With MEAM (force field), we obtain for cubic CoNi3Al4 (#229) an atomic volume of 11.9 Å³ per atom.
Calculations on BSbO4 (I-4) with MACE-MPA-0 (machine-learned potential) yield an atomic volume of 13.6 Å³ per atom.
As measured, TiCu (P4/nmm) has a volume of 14.22 Å³/atom (diffraction). With r²SCAN, we obtain for gamma-TiCu an atomic volume of 14.1 Å³ per atom.
Calculations on monoclinic YScTa2O8 (#3) with MACE-MPA-0 (machine-learned potential) yield an atomic volume of 12.6 Å³ per atom.